First-principles data

compound; space group; system; method; result; observed
hexagonal TeZr; P-6m2, no. 187; -; DFT-r2SCAN; "lattice constant a 3.808 Å; lattice parameter c 3.867 Å; ρ 7.484 g/cc; mean nearest-neighbor separation 2.928 Å; shortest Te nearest-neighbour distance 2.928 Å; distance from Te to its farthest first-shell neighbor 2.928 Å"; a = 3.76, c = 3.86 Å (diffraction)
orthorhombic Ni5V; Cmmm, no. 65; under uniaxial strain of +1.5% in the [001] direction; DFT-r2SCAN; "lattice constant a 3.485 Å; lattice constant b 10.35 Å; lattice parameter c 3.586 Å; ρ 8.845 g/cc; mean nearest-neighbor separation 2.437 Å; shortest Ni nearest-neighbour distance 2.426 Å"; -